Computed values

Task: estimate the DFT-LDA result for In4PAs2Sb in Pmm2 (-2.4% biaxial strain in the (001) plane).
Answer: energy relative to the unstrained cell 8.293 meV/atom and mean in-plane stress, positive in tension -2.003 GPa

Task: estimate the PET-OMAD-S (machine-learned potential) result for KLuAg<sub>8</sub>Sb<sub>4</sub> (potassium lutetium silver antimonide) in C2/m, no. 12.
Answer: shear modulus (Hill average) 17.23 GPa and Young's modulus (Hill average) 47.16 GPa

When CuGaSe2 (I-42d) at ambient pressure is measured, the volume is 21.76 Å³/atom (293 K, diffraction).
Task: estimate the SevenNet-l3i5 (machine-learned potential) result for chalcopyrite CuGaSe2 in I-42d (at 4 GPa).
Answer: volume 21.3 Å³/atom

Task: estimate the DFT-LDA result for SnS in Pmn21 (remark: doubtful).
Answer: highest zone-centre vibration of the computed cell 119.9 cm⁻¹

Experimentally, O4PbSe (Pnma) has a volume of 14.37 Å³/atom (diffraction).
Task: estimate the DFT (PBEsol) result for O<sub>4</sub>PbSe in C2/c, no. 15.
Answer: volume 15.6 Å³/atom

Q: What does r2SCAN meta-GGA give for CSiVZr in R3m, no. 160 (lattice parameters set to ZrTaCSi values)?
A: The net moment is 0.25 μB/atom.

Q: What does DFT (PBEsol) give for DyTaO4 in P2/c (-3% uniaxial strain along [010]) (remark: not the ground state)?
A: The longest distance from Ta to its first shell of neighbours is 2.188 Å and the mean transverse strain is 0.758 %.

Task: estimate the r2SCAN meta-GGA result for AlPO4 in I-4 (+1% biaxial strain in the (001) plane).
Answer: energy relative to the unstrained cell 0.329 meV/atom and mean in-plane stress, positive in tension 0.340 GPa